Simulation summary

DFT-PBE predicts that the point defect Se_{N} in AlScN2 in R-3m (1-in-14 replacement) has a substitution energy of 3.91 eV. DFT-PBE predicts that Ge substituting for Al (5-fold site) in Al2O3 in R3m (1 in 14) has a substitution energy of 6.43 eV. DFT-PBE predicts that Sn4PbSeTe4 in I4mm has an E_f of -0.32 eV per atom. PW91 gives the (0001) surface of α-quartz SiO2 in P3221 (9.1 Å film) a CBM depth below vacuum of 4.64 eV. Experimentally, SiO2 (amorphous) has an electron affinity of 0.9 eV (300 K, approximate). DFT-PBEsol gives the neutral point defect Bi_{Ba} (site 2 of 2) in BiBa2SbO4Cl2 in Amm2 (supercell size: 30 atoms, reference: pure elements) a defect formation enthalpy ΔH_f of 5.75 eV. DFT-PBE gives the (100) surface of Ag2NiSn in P4/nmm (4.2 Å film) a near-Fermi-level density of states (DOS, window half-width ≈ 0.2 eV) of 0.639 states/eV per atom. PET-OMat-S (machine-learned potential) gives the (010) surface of CoNiSi2 in Pmc21 (11.5 Å film) an E_surf of 2.89 J/m2. DFT-PBEsol predicts that the (10-10) surface of α-ditantalum carbide (film 13.4 angstroms in thickness) has a near-Fermi-level density of states (DOS, window half-width ≈ 0.2 eV) of 0.638 states/eV per atom. DFT-PBEsol predicts that the (11-20) surface of NbTi2ZrN4 in R3m (film 7.7 angstroms in thickness) has a near-Fermi-level density of states (DOS, window half-width ≈ 0.2 eV) of 0.507 states/eV per atom. PET-MAD-S 1.6 (machine-learned potential) predicts that B2 ruthenium monoaluminide in Pm-3m has a G_H of 107.9 GPa, a Young's modulus (Voigt–Reuss–Hill average) of 274.4 GPa, a second-order elastic constant C11 of 316.9 GPa, a second-order elastic constant C12 of 141.8 GPa, a second-order elastic constant C44 of 124.0 GPa and a ν_H of 0.272. In the lab, it shows a shear modulus of 106 GPa (polycrystal, experimental column of Table 8), a Young's modulus of 267 GPa (B2) and a Poisson's ratio of 0.28 (polycrystal, experimental column of Table 8). optB88-vdW predicts that ZnCdTe2 in R3m has a computed widest band gap in the vicinity of the Fermi level of 0.587 eV and a computed HOMO-LUMO gap of 0.587 eV. DFT-PBEsol gives the (110) surface of zinc-blende SiGe (H-passivated thin film, t = 17.7 Å) a CBM depth below vacuum of 3.64 eV. PBEsol0 predicts that a neutral C vacancy in Al2CTe in R3m (28-atom cell) (remark: doubtful) has a net spin magnetic moment per cell of 0.500 μ_B and a highest spin moment of any atom of 0.025 μ_B. DFT-r2SCAN predicts that the (110) surface of zinc-blende indium mononitride (film 8.8 angstroms in thickness) has a nearest-neighbor distance averaged over all atoms of 2.121 Å, a z_max − z_min of the slab's atomic positions of 7.158 Å and a shortest interatomic distance of 2.063 Å. DFT-r2SCAN predicts that the (11-20) surface of Sn2SeTe in R-3m (film 6.5 angstroms in thickness) has a nearest-neighbor distance averaged over all atoms of 2.945 Å, a z_max − z_min of the slab's atomic positions of 4.351 Å and a shortest interatomic distance of 2.849 Å. DFT-PBE predicts that the neutral point defect Ta_{Mo} in MoTaN2 in P-3m1 (supercell size: 36 atoms, reference: pure elements) has a defect formation enthalpy ΔH_f of -1.22 eV. PBEsol+D3 gives a two-dimensional crystal of Sb2SSeTe in R3m (1L) (remark: doubtful) a CBM depth below vacuum of 4.35 eV. DFT-PBEsol gives AlCu2Ag2 in R3m an a of 2.780 Å, a unit-cell parameter c of 32.26 Å, a mass per unit volume of 8.534 g/cm3, a nearest-neighbor distance averaged over all atoms of 2.606 Å and a shortest interatomic distance of 2.507 Å. DFT-PBEsol predicts that ZnCd2Se3 in I-4m2 (remark: doubtful: it includes the strain energy of another functional's geometry) has an E_f of -0.57 eV per atom. r²SCAN+rVV10 gives a two-dimensional crystal of SnGe2S3Se3 in P31m (1L) a cleavage energy of 0.28 J/m2. HSE06@PBE predicts that a sheet of orthorhombic GeS in Pnma (4 layers) has a computed VBM–CBM gap of 1.93 eV. Experiment gives GeS (Pnma) a band gap of 1.6 eV (nanostructure, 60 layers, absorption edge). MACE-MPA-0+D3(BJ) (machine-learned potential) gives Bi3SbTe6 in Cm an E_f of -0.23 eV per atom. DFT-PBE predicts that the (11-20) surface of rhombohedral tetraaluminium tricarbide in R-3m (film 8.4 angstroms in thickness) has a nearest-neighbor distance averaged over all atoms of 1.966 Å, a z_max − z_min of the slab's atomic positions of 6.903 Å and a shortest interatomic distance of 1.927 Å. DFT-PBE gives Mg substituting for In in CoCuInSb in Pmn21 (1 in 8) an a of 3.975 Å, a unit-cell parameter b of 5.077 Å, a unit-cell parameter c of 7.160 Å, an average bond length at the dopant site (6 nearest neighbors) of 2.692 Å and a ΔV/V (per-atom volumes) of -0.325 %. r²SCAN+rVV10 predicts that the (110) surface of cubic trisodium bismuthide (film 16.1 angstroms in thickness) has an IP of 3.43 eV. DFT-PBE gives the (11-20) surface of SnMgLi2Ge2 in R3m (film 4.5 angstroms in thickness) a CBM depth below vacuum of 3.53 eV. DFT-PBE predicts that TaNbP2 in Cm has an a of 11.89 Å, a unit-cell parameter b of 3.340 Å, a unit-cell parameter c of 13.36 Å and a β (conventional cell) of 106.3 deg. SCAN predicts that the neutral point defect Pd_{As} (next to 6 Mn and 3 Pd) in PdMnAs in P31m (27-atom supercell) has a near-Fermi-level density of states (DOS, window half-width ≈ 0.4 eV) of 0.417 states/eV per atom, a spin polarization P close to the Fermi level of -8.45 %, a net spin magnetic moment per cell of 36.64 μ_B and a highest spin moment of any atom of 4.188 μ_B. GLLB-SC gives SnSSe in P-3m1 a computed VBM–CBM gap of 1.53 eV. Experiment gives SnSSe (alloy, P-3m1) a band gap of 1.59 eV (nanostructure, diffuse reflectance). r²SCAN+SOC gives the (001) surface of NaTl in Fd-3m (5.8 Å film) (remark: doubtful: it includes the strain energy of another functional's geometry) an E_surf of 0.44 J/m2. DFT (LDA) predicts that the (010) surface of monoclinic zirconium(IV) oxide (film 7.9 angstroms in thickness) has an IP of 4.06 eV. DFT-PBEsol predicts that the (11-20) surface of GaInPAs in P3m1 (film 4.1 angstroms in thickness) has an IP of 5.58 eV.